GGA-PBEsol run on ordered Hf0.75Ti0.25O2 (Immm) (remark: doubtful) finished: electron effective mass m* = 1.35 m0
GGA-PBEsol run on lanthanum yttrium oxide (LaYO3) (P3m1), +2% uniaxial strain along [11-20] finished: static k value = 22.2; vs expt.: LaYO3 (Pnma): static permittivity = 29 (film, La2O3 and Y2O3 combined 1:1)
GGA-PBEsol run on ordered ZnS0.5Se0.5 (P3m1) finished: a-axis lattice constant = 3.879 angstrom, unit-cell edge length c = 19.06 angstrom, mass density = 4.851 g/cc, average nearest-neighbour interatomic distance = 2.359 angstrom
GGA-PBEsol run on CuBiSe2 (R3m) finished: cell volume per atom = 25.9 Å3/atom
GGA-PBE run on Mn2PdCo (Pmmm) (remark: not the ground state) finished: density of states within about 0.2 eV of the Fermi energy = 1.467 states/eV per atom, average Fermi velocity = 2.547 10⁵ m/s, spin polarization around the Fermi energy = -4.27 %, largest atomic spin magnetic moment = 2.471 μ_B
MACE-MPA-0 (machine-learned potential) run on CoAgRu2 (P6/mmm) finished: c44 = 32.90 GPa, Voigt-Reuss-Hill Poisson ratio ν_VRH = 0.338, polycrystalline longitudinal sound velocity = 4.653 km s⁻¹, transverse acoustic velocity v_T in polycrystalline form = 2.303 km s⁻¹, Debye temperature from elastic constants = 299.1 K
GGA-PBEsol run on ordered PbSe0.5Te0.5 (R-3m) finished: mass density = 8.414 g/cc, average nearest-neighbour interatomic distance = 3.096 angstrom, a-axis lattice constant = 4.427 angstrom, unit-cell edge length c = 21.66 angstrom, mean distance between the lead site and the 6 closest atoms = 3.131 angstrom
GGA-PBEsol run on ordered Cd0.5Hg0.5 (P-6m2) finished: cell volume per atom = 22.2 Å3/atom
GW (G0W0@PBE) run on tin(II) sulfide (SnS) (Pnma), -0.8% biaxial strain in the (010) plane (remark: doubtful: the k-points may have missed a band edge, or a crossing of bands) finished: calculated min. direct gap = 1.121 eV; vs expt.: unstrained SnS (alpha-SnS, orthorhombic Pnma): smallest direct gap = 1.3 eV (single crystal, 300 K, spectroscopic ellipsometry)
vdW-DF run on Li2BiAsF12 (P-1), -1% uniaxial strain along [001] finished: electron effective mass m* = 2.06 m0
SevenNet-l3i5 (machine-learned potential) run on FeCoPtNi (Pmmm) finished: K_0 = 203 GPa
GGA-PBEsol run on VNbSe4 (Cmmm), +2% biaxial strain in the (001) plane finished: density of states within about 0.2 eV of the Fermi energy = 0.748 states/eV per atom, spin polarization around the Fermi energy = 16.83 %, largest atomic spin magnetic moment = 0.574 μ_B, strain energy = 9.257 meV/atom, mean biaxial stress (tension positive) = 3.411 GPa